Compound & Symmetry & System & Theory & Result & observed \\
\hline
rocksalt lead monoselenide & - & - & PBE0 & unit cell dimension a 6.167 Å & a = 6.117 Å (NaCl type, 300 K) \\
antifluorite Mg2Ge & Fm-3m & - & PBE0 & computed VBM–CBM gap 1.1 eV & band gap 0.54 eV (polycrystal) \\
corundum-type Ti2O3 & R-3c & - & rev-vdW-DF2 & B$_0$ 224 GPa & bulk modulus 206 GPa (powder, synchrotron X-ray diffraction in a diamond anvil cell) \\
Na$_2$In$_2$SiS$_6$ & Cc & at the r2SCAN geometry & LC-ωPBE & computed min. direct gap 8.55 eV & band gap 3.27 eV (monoclinic) \\